First-principles data

As measured, BaYCo2O5 (P4/mmm) has a formation enthalpy of -2044 kJ/mol, or -2.354 eV per atom (with 5.018 oxygen atoms per formula unit, at 298 K, by solution calorimetry). When tetragonal BaYCo2O5 (space group P4/mmm, tetragonal) is calculated with r2SCAN+U+rVV10, the formation energy is -2.39 eV/atom.